Simulation summary

We ran r2SCANh on orthorhombic ZrTi₃O₈ (C222) (uniaxial strain ε = +1% along [010]) and found that its computed min. direct gap is 3.502 eV.
We ran PBEsol+D3(BJ) on InGa5P3As3 (Cm) (-0.75% biaxial strain in the (001) plane) and found that its computed min. direct gap is 0.705 eV.
We ran GW (G₀W₀@PBE) on tetragonal Ga₂AlSbAs₂ (I4̄m2) and found that its computed E_gap is 0.8 eV.
We ran PBEsol on tetragonal Li₂SrTa₂Se₇ (I4/mmm) and found that its cell parameter a is 5.115 angstrom, its c-axis lattice parameter is 20.57 angstrom, its density is 6.270 g/cm^3 and its mean nearest-neighbour distance is 2.597 angstrom.
We ran PBEsol on orthorhombic InGaAlAs₃ (Imm2) and found that its lowest optical phonon frequency at Γ (imaginary shown as negative) is 56.40 cm^-1.
When tetragonal Al₃InN₄ (I4/mmm) (uniaxial strain ∥ [001]: +2.4%, transverse dimensions constant) is calculated with SevenNet-l3i5 (machine-learned potential), the energy difference ΔE with respect to the unstrained lattice is 5.919 meV per atom and the uniaxial stress (tension positive) is 7.692 GPa.
When trigonal Fe₂PtNi (P3m1) is calculated with PW91, the density of states N(E) averaged over approximately E_F ± 0.2 eV is 1.010 states/eV per atom, the average band velocity magnitude at E_F is 2.902 10⁵ m/s, the spin polarization near the Fermi level is -63.79 % and the largest local spin magnetic moment μ_spin is 2.756 μB.
When cubic Ga₃Li (Pm3̄m) ((111) biaxial strain, ε = -1.6%) is calculated with LDA, the cell volume per atom is 15 Å3/atom.
When orthorhombic SnGe₉ (Imm2) is calculated with LDA, the enthalpy of formation is 0.0 eV/atom.
We ran LAK on a 2D form of RuNiF₆ (remark: not the ground state) and found that its largest local spin magnetic moment μ_spin is 1.786 μB.
When HgTe (F-43m) (at 4 GPa) is calculated with r2SCAN (remark: without LO-TO splitting), the highest optical phonon frequency at Γ is 123 cm^-1. In experiments on HgTe (zinc blende, F-43m), the highest zone-centre phonon is 116 cm⁻¹ (film, 1.5 K, resonant Raman scattering).
We ran HSE06@PBE on rhombohedral SrCaPt₃O₈ (R3m) (remark: doubtful: the k-points may have missed a band edge, or a crossing of bands) and found that its computed E_gap is 2.5 eV.
We ran Stillinger-Weber (force field) on monoclinic Cd₈S₄Se₃Te (Pm) (remark: without LO-TO splitting) and found that its highest optical phonon frequency at Γ is 364 cm^-1.
When orthorhombic TbCoIn₂Ga₂ (Cmcm) is calculated with PBE, the enthalpy of formation is -0.3 eV/atom.
When trigonal TiMo₃CN₃ (P3m1) ((0001) biaxial strain, ε = +1.6%) is calculated with LDA, the cell volume per atom is 10 Å3/atom.
When hexagonal WSSe (P6̄m2) (P6̄m2-ordered, unlike-pair fraction 30%) is calculated with PET-OMAD-S+D3(BJ) (machine-learned potential), the cell volume per atom is 18 Å3/atom.
When MoSSe (P-6m2) (P-6m2 order with 30% unlike pairs) is calculated with GFN1-xTB (tight binding) (remark: doubtful: it relaxed to a cell whose proportions differ from the given one's by over 8%), the energy relative to the P3m1 ordering is -11.11 meV per atom.
We ran PBEsol on tetragonal Hf₂ZrNbO₈ (P4̄m2) ((110) biaxial strain, ε = +1%) and found that its cell parameter a is 3.565 angstrom, its c-axis lattice parameter is 10.29 angstrom, its density is 8.493 g/cm^3, its mean nearest-neighbour distance is 2.056 angstrom, its d_min(O–first shell) is 2.038 angstrom and its longest O bond length in the first coordination shell is 2.628 angstrom.
When cubic tungsten(VI) oxide (-3% biaxial (110) strain at constant perpendicular cell length) is calculated with PBEsol (remark: without LO-TO splitting), the highest optical phonon frequency at Γ is 745 cm^-1.
We ran PBE on Hf2VN3 (I4/mmm) and found that its density of states N(E) averaged over approximately E_F ± 0.2 eV is 0.437 states/eV per atom, its spin polarization near the Fermi level is 24.28 % and its largest local spin magnetic moment μ_spin is 1.320 μB.
We ran PET-OMat-S (machine-learned potential) on monoclinic Zn₃Mg₃N₄ (P2/m) and found that its Voigt–Reuss–Hill shear modulus is 42.05 GPa, its E_Hill is 110.9 GPa, its Poisson's ratio (Voigt–Reuss–Hill average) is 0.318, its speed of sound (longitudinal, polycrystalline) is 6.030 km/s, its transverse acoustic velocity v_T in polycrystalline form is 3.112 km/s and its Θ_D (elastic) is 447.8 K.
We ran LDA on orthorhombic Al₃AsSb₂ (Imm2) (+2.4% biaxial (001) strain at constant perpendicular cell length) and found that its mean nearest-neighbour distance is 2.559 angstrom, its d_min(Sb–first shell) is 2.672 angstrom and its longest Sb bond length in the first coordination shell is 2.698 angstrom.
When SnGeSi6 (R3m) (at 2 GPa) is calculated with HSE06, the computed min. direct gap is 0.799 eV.
We ran PBE on Pb2HfTiO6 (P4mm) and found that its computed E_gap is 2.4 eV.